With PBE, we obtain for Ag₅CuSn₂ (No. 6) (-1.5% strain applied along the [100] axis) a cell volume per atom of 18.6 Å³ per atom. Calculations on WSnSe₄ (No. 187) (+1.2% (0001) biaxial strain) with LDA yield a cell volume per atom of 21.9 Å³ per atom. Calculations on BAs (No. 156) with r2SCAN+rVV10 yield a cell volume per atom of 18.5 Å³ per atom. As measured, BAs (F-43m) has a volume of 13.63 Å³/atom (diffraction). With LDA, we obtain for AgMgHBr₂ (No. 47) a cell volume per atom of 19.0 Å³ per atom. Calculations on 2H-SnS₂ with vdW-DF-cx yield a cell volume per atom of 22.7 Å³ per atom. With MACE-MPA-0 (machine-learned potential), we obtain for NbWSi₄ (No. 11) (-1.2% (001) biaxial strain) a cell volume per atom of 13.7 Å³ per atom. With LDA, we obtain for NaLiSe2 (P63/mmc) a cell volume per atom of 20.7 Å³ per atom. Calculations on FePd₃Co₃Al (No. 115) with EAM (force field) yield a cell volume per atom of 13.3 Å³ per atom. Calculations on δ-HAlO₂ (No. 31) (2.5 GPa) with PBE+D3 yield a cell volume per atom of 7.0 Å³ per atom. Measurements on HAlO2 (Pmn21) at ambient pressure find a volume of 7.05 Å³/atom (diffraction). Calculations on cubic CsSnBr₃ (No. 221) with PET-MAD-S 1.6 (machine-learned potential) yield a cell volume per atom of 39.5 Å³ per atom. Calculations on WMoGe2Si2 (Cm) with PET-OMat-S (machine-learned potential) yield a cell volume per atom of 14.5 Å³ per atom. With PBEsol, we obtain for Mn₃Co₆Ga₂Si (No. 139) (-0.5% (001) biaxial strain) a cell volume per atom of 11.0 Å³ per atom. Calculations on CuFeSe₂ (No. 111) (+1.5% (001) biaxial strain) with PBEsol yield a cell volume per atom of 19.4 Å³ per atom. Experiment gives unstrained CuFeSe2 (P-42c) a volume of 21.12 Å³/atom (diffraction). Calculations on BaSn5 (P6/mmm) with r2SCAN yield a cell volume per atom of 30.4 Å³ per atom. Calculations on InAlSb₂ (No. 8) (-2% strain applied along the [001] axis) with PBEsol yield a cell volume per atom of 31.6 Å³ per atom. Calculations on ScLaBiFeO₆ (No. 146) with CHGNet 0.3.0 (machine-learned potential) yield a cell volume per atom of 13.3 Å³ per atom. Calculations on CSi₂ (No. 12) with GFN1-xTB (tight binding) yield a cell volume per atom of 14.4 Å³ per atom. Calculations on InGaNSb (R3m) with PBE yield a cell volume per atom of 22.5 Å³ per atom. With CHGNet 0.3.0+D3(BJ) (machine-learned potential), we obtain for Mg₂ZnO₃ (No. 71) (+3% (001) biaxial strain) a cell volume per atom of 9.9 Å³ per atom. With PBEsol, we obtain for MgLuIn3Tl3 (P-4m2) (-0.5% biaxial strain in the (001) plane) a cell volume per atom of 24.6 Å³ per atom. With SevenNet-0+D3(BJ) (machine-learned potential), we obtain for Mg₂ZnCl₆ (No. 12) (+2% (100) biaxial strain) a cell volume per atom of 22.7 Å³ per atom. Calculations on Pt3Se4S2 (R3) (-2% biaxial strain in the (0001) plane) with PBE+D3(BJ) yield a cell volume per atom of 18.8 Å³ per atom. Calculations on ScTiN₂ (No. 123) (ordering with P4/mmm symmetry, 22% of pairs unlike) with PET-OMat-S (machine-learned potential) yield a cell volume per atom of 10.5 Å³ per atom. Calculations on WAsI (No. 187) with rev-vdW-DF2 yield a cell volume per atom of 21.4 Å³ per atom.